How well do first-principles methods describe C4H4Li2O6 (P21/c)?

Volume
- lab: 8.86 Å³/atom (120 K, diffraction)
- calculated, r²SCAN+rVV10: 8.63 Å³/atom